Formula	Symmetry	System	experiment	Functional	Remark	Result
Zr2InAl	I4/mmm	(100) surface, 4.3 Å film	-	HSE06	doubtful: it includes the strain energy of another functional's geometry	surface energy γ 1.5 J m-2
L21 TiFe2Si	-	-	TiFe2Si (full Heusler L2_1, Fm-3m): band gap = 0.4 eV (film, 300 K, optical absorption)	PBEsol+DMFT	-	calculated band gap 0.3 eV
MgTiF6	Fm-3m, No. 225	-	-	r2SCAN0	-	calculated width of the largest electronic gap close to E_F 8.039 eV; calculated occupied-unoccupied gap 8.039 eV
HfCrSi	Pnma, No. 62	vanadium substituting for Hf, site fraction 1/8	-	MS1	doubtful: it includes the strain energy of another functional's geometry	substitution energy E_sub 1.0 eV
GaAl6As7	R3	neutral As vacancy (site 2 of 3), 56-atom cell	-	r2SCAN+rVV10	-	net magnetic moment of the simulation cell (spin only) 1 μB; maximum spin magnetic moment on a single atom 0.212 μB
TaW4Ir5(110) surface	P4/mmm, No. 123	5.9 Å thick	-	HSE06	-	electron work function 4.8 eV
Ti2Pd2GaSb	I-42d	Nb substituting for Ti, 12.5% Nb	-	HSE06	-	calculated width of the largest electronic gap close to E_F 0.776 eV; calculated occupied-unoccupied gap 0.000 eV
TaV4Ga3(010) surface	Immm, No. 71	10.3 Å thick	-	HSE06	-	density of states within about 0.2 eV of the Fermi energy 0.581 states/eV per atom
L12 AuCu3	Pm-3m	(311) surface, 5.6 Å film	-	PBEsol	doubtful	density of states within about 0.2 eV of the Fermi energy 0.399 states/eV per atom
Ga4Al2PAs5	Pm, No. 6	neutral Ga-site vacancy (site 2 of 4), 24-atom simulation cell	-	r²SCAN	doubtful	net magnetic moment of the simulation cell (spin only) 0.185 μB; maximum spin magnetic moment on a single atom 0.041 μB
SrBe2PAs	I4mm, No. 107	-	-	PBEsol	-	orientationally averaged effective hole mass (harmonic average) 0.171 m₀; G_VRH 37.26 GPa; E_Hill 95.07 GPa; elastic stiffness coefficient c11 172.8 GPa; elastic stiffness coefficient c12 11.85 GPa
MnFePtNi	Imm2, No. 44	Li substituting for Ni, site fraction 1/8	-	r²SCAN	-	density of states within about 0.4 eV of the Fermi energy 0.890 states/eV per atom; spin polarisation in the vicinity of the Fermi level -2.84 %; net magnetic moment of the simulation cell (spin only) 0.407 μB; maximum spin magnetic moment on a single atom 3.643 μB